- Nb3Ti2Mo2 (R-3m): PET-OMat-S (machine-learned potential) stiffness matrix element C44 39.26 GPa, polycrystalline Poisson's ratio ν (Hill average) 0.422, isotropic aggregate V<sub>P</sub> 5.026 km/s, v<sub>t</sub> (polycrystal) 1.849 km/s, θ<sub>D</sub>^el 242.6 K
- Cd<sub>2</sub>SrCl<sub>6</sub> (C2/m, no. 12): LC-ωPBE calculated direct gap E<sub>g</sub>,dir 10.48 eV
- Co3GeSi (Cmcm), -0.8% biaxial strain in the (001) plane: PET-OMat-S (machine-learned potential) volume per atom 12 Å3/atom
- Ru<sub>2</sub>ReSb (I4/mmm, no. 139): LDA volume per atom 15 Å3/atom
- Au<sub>4</sub>Ti (I4/m, no. 87), -1% (001) biaxial strain: r2SCAN volume per atom 17 Å3/atom
- Na<sub>2</sub>CsAs (R3m, no. 160): vdW-DF3-opt1 (remark: doubtful: it includes the strain energy of another functional's geometry) E<sub>form</sub> -0.4 eV atom⁻¹
- Ta<sub>4</sub>SrO<sub>11</sub> (P6<sub>3</sub>22, no. 182), uniaxial strain ∥ [1-100]: +2%: PBEsol hole effective mass m<sub>h</sub>* harmonically averaged over directions 1.420 mₑ, E(ε) − E(0) 0.656 meV per atom, uniaxial stress (tension positive) 1.150 GPa
- WAlTa<sub>2</sub>N<sub>2</sub> (P2<sub>1</sub>/m, no. 11): SevenNet-0 (machine-learned potential) volume per atom 12 Å3/atom
- stannite SnHgCu<sub>2</sub>Se<sub>4</sub> (I-42m, no. 121), +1.2% (001) biaxial strain: PET-OMAD-S (machine-learned potential) volume per atom 24 Å3/atom; vs measured: unstrained SnHgCu2Se4 (I-42m): volume = 24.25 Å³/atom (diffraction)
- CaSbO<sub>3</sub> (R-3, no. 148): HSE06+D3(BJ) calculated VBM–CBM gap 0.0 eV
- C<sub>6</sub>H<sub>18</sub>BGaO (P2<sub>1</sub>/c, no. 14): rVV10 volume per atom 8 Å3/atom; vs measured: volume = 9.26 Å³/atom (190 K, diffraction)
- MnPt<sub>2</sub>CoFe<sub>6</sub> (P4mm, no. 99): PBEsol net spin moment 1.8 μ_B/atom
- Tl<sub>4</sub>F<sub>3</sub>Br (Pmmm, no. 47): SCAN (remark: doubtful: it includes the strain energy of another functional's geometry) E<sub>form</sub> -1.5 eV atom⁻¹
- Ta3VCrN5 (R3m): HSE06 E<sub>form</sub> -1.0 eV atom⁻¹
- TaSm<sub>6</sub>O<sub>12</sub> (R-3, no. 148): SevenNet-l3i5 (machine-learned potential) E<sub>form</sub> -3.3 eV atom⁻¹
- Ba4GeTeIBr (Imma), Imma order with 50% unlike pairs: GW (G0W0@HSE06) (remark: doubtful: the k-mesh, or the interpolation on it, may be too coarse) calculated VBM–CBM gap 0.2 eV
- Sc<sub>4</sub>SiTe<sub>3</sub> (Pm-3m, no. 221): PBEsol theoretical density 5.267 g/cm^3, average nearest-neighbour interatomic distance 2.855 Å, lattice constant a 5.711 Å, mean distance d<sub>avg</sub> of the 6 nearest atoms from the Si site 2.855 Å
- Cu4In4Se7S (Imm2), -3.6% uniaxial strain along [010]: PBEsol volume per atom 23 Å3/atom
- Zr<sub>3</sub>TiC<sub>2</sub>Sn<sub>2</sub> (P3m1, no. 156): r2SCAN B<sub>0</sub> 137 GPa
- Fe<sub>6</sub>Si (R-3m, no. 166), external pressure of 5 GPa: LDA mean density of states in a window of roughly ±0.2 eV centred on E<sub>F</sub> 0.881 states/eV per atom, spin polarization P close to the Fermi level 47.52 %, maximum atom-resolved spin moment 2.265 μB
- B19 AuTi (Pmma, no. 51), uniaxial strain ∥ [010]: -1.5%: PBEsol+SOC (remark: doubtful: the result may owe much to the strain of another method's geometry) net spin moment 0.4 μ_B/atom
- In3PAs2 (I-4m2): GFN1-xTB (tight binding) volume per atom 28 Å3/atom
- HfZr5O6 (P-62m): r2SCAN E<sub>form</sub> -2.9 eV atom⁻¹
- L12 Pd<sub>3</sub>V, uniaxial strain ∥ [001]: +1.5%: r2SCAN (remark: doubtful: the cells may be in different spin or electronic states, so their differences needn't come from the stated change) net spin moment 0.3 μ_B/atom
- Ta11W (Cmmm), +1.5% biaxial strain in the (001) plane: r2SCAN lattice constant a 4.729 Å, cell parameter along the b axis 14.19 Å, c-axis lattice parameter 6.483 Å, theoretical density 16.59 g/cm^3, average nearest-neighbour interatomic distance 2.841 Å, minimum first-shell distance around W 2.817 Å
- Fe<sub>2</sub>NbSr<sub>3</sub>Se<sub>9</sub> (P-3m1, no. 164): HSE06 net spin moment 0.6 μ_B/atom
- InYF<sub>6</sub> (R-3, no. 148): r2SCAN E<sub>form</sub> -3.6 eV atom⁻¹
- MnFeCoNi5 (Amm2): r²SCAN+rVV10 net spin moment 1.5 μ_B/atom
- Mo<sub>4</sub>S<sub>5</sub>Se<sub>2</sub>Te (P3m1, no. 156): rev-vdW-DF2 (remark: doubtful: the gap is so narrow that the bands may be crossed or inverted) calculated direct gap E<sub>g</sub>,dir 0.542 eV
- NiPdPt<sub>2</sub>Sc<sub>4</sub> (R-3m, no. 166): PET-OMat-S (machine-learned potential) E<sub>form</sub> -1.0 eV atom⁻¹
- BiAs2InSe2Te4 (Pm), -3% biaxial strain in the (001) plane: r²SCAN+rVV10 lattice constant a 7.120 Å, cell parameter along the b axis 3.971 Å, c-axis lattice parameter 20.33 Å, theoretical density 6.663 g/cm^3, average nearest-neighbour interatomic distance 2.759 Å, minimum first-shell distance around Bi 2.799 Å
- TaAlPb<sub>2</sub>O<sub>6</sub> (Fm-3m, no. 225): r2SCAN volume per atom 12 Å3/atom